Computed values

When BaMoS4 (No. 88) (-3% uniaxial strain parallel to [001]) is calculated with PBEsol, the calculated bandgap is 0.9 eV.
We ran rev-vdW-DF2 on SnGe7Se5Te3 (Pm) and found that its a-axis lattice constant is 8.825 angstrom, its b is 4.063 angstrom, its unit-cell edge length c is 12.32 angstrom, its theoretical density is 5.650 g/cm³, its average nearest-neighbour interatomic distance is 2.655 angstrom and its conventional-cell β is 110.8 degrees.
We ran MACE-MPA-0 (machine-learned potential) on KBa2Nb3O9 (P-3m1) and found that its V/N is 14 Å^3/atom.
We ran AIREBO (force field) on diamond (carbon) (under biaxial strain of +3% in the (110) plane, other dimensions fixed) and found that its strain energy is 39.03 meV per atom and its mean in-plane stress (negative in compression) is 34.14 GPa.
When MoNbPt6 (No. 187) (+1% uniaxial strain parallel to [0001]) is calculated with PBEsol, the average DOS within approximately ±0.2 eV of the Fermi level is 0.568 states/eV per atom, the strain energy is 1.533 meV per atom and the tension-positive uniaxial stress is 3.467 GPa.
When NaBiTi2O6 (bismuth sodium titanate) (No. 99) is calculated with LDA (remark: without LO-TO splitting), the ω_max(Γ) is 817 cm⁻¹.
When TaTi3Si4 (Pmmm) is calculated with LDA, the V/N is 14 Å^3/atom.
We ran EAM (force field) on Co3FeNi3Pt (No. 99) and found that its softest optical mode frequency at q = 0 (negative if unstable) is 115.6 cm⁻¹.
We ran PBE on Al4InP5 (No. 160) (-1% uniaxial strain parallel to [0001]) and found that its a-axis lattice constant is 3.962 angstrom, its unit-cell edge length c is 48.02 angstrom, its theoretical density is 2.881 g/cm³, its average nearest-neighbour interatomic distance is 2.385 angstrom, its minimum first-shell distance around Al is 2.354 angstrom and its longest Al–neighbour distance in the first coordination sphere is 2.407 angstrom.
When BaHf2O6Sr (No. 123) (sheared by +4.5% between the [110] and [001] axes) is calculated with r2SCAN, the average nearest-neighbour interatomic distance is 2.223 angstrom, the minimum first-shell distance around Hf is 2.041 angstrom and the longest Hf–neighbour distance in the first coordination sphere is 2.095 angstrom.
When BiTaTe4 (No. 31) is calculated with PBE+D3(BJ), the longest Te–neighbour distance in the first coordination sphere is 3.115 angstrom.
We ran PBE on Be10ZnCdO12 (P1) (+1% biaxial strain in the (010) plane) and found that its V/N is 8 Å^3/atom.
When C4NbTa4Ti (No. 12) is calculated with PET-OMat-S (machine-learned potential), the softest optical mode frequency at q = 0 (negative if unstable) is 91.96 cm⁻¹.
We ran PBE+D3(BJ) on wurtzite cadmium sulphide and found that its calculated bandgap is 1.2 eV. Experimentally, CdS (P63mc) has a band gap of 2.42 eV.
We ran PBE+D3(BJ) on Bi3SbSe3Te3 (No. 160) (sheared by +4.5% between the [11-20] and [1-100] axes) (remark: doubtful: the gap is so narrow that the bands may be crossed or inverted) and found that its calculated bandgap is 0.1 eV.
When matlockite-type ClFSr is calculated with PBEsol, the effective mass of electrons is 0.54 m_e.
We ran PBE on ZrW2TiSi4 (Pmm2) (+0.5% biaxial strain in the (100) plane) and found that its V/N is 16 Å^3/atom.
When CaFeH6Mg (No. 216) (under biaxial strain of +1.5% in the (110) plane, other dimensions fixed) is calculated with LDA, the calculated minimum direct band gap is 1.451 eV.
We ran LDA on a sheet of GeAs2STe3 (on the lattice of GeSb2STe3) (remark: doubtful) and found that its ionization potential is 5.4 eV.
We ran PBE0@PBE on ZnPbO2 (P4mm) and found that its calculated bandgap is 2.6 eV.
We ran PBE on Br6Cs2InLi (No. 139) and found that its V/N is 34 Å^3/atom.
When Bi2CrO5 (No. 36) is calculated with PBE+U, the E_form is -1.8 eV per atom.
When Sb2O3 (antimony(III) oxide) (No. 56) (under biaxial strain of +4.5% in the (001) plane, other dimensions fixed) is calculated with PBEsol, the average nearest-neighbour interatomic distance is 2.016 angstrom, the minimum first-shell distance around Sb is 2.004 angstrom and the longest Sb–neighbour distance in the first coordination sphere is 2.063 angstrom.
When InBi (indium bismuthide) (No. 186) is calculated with PET-OMat-S (machine-learned potential), the V/N is 40 Å^3/atom. As measured, InBi (P4/nmm) has a volume of 29.88 Å³/atom (diffraction).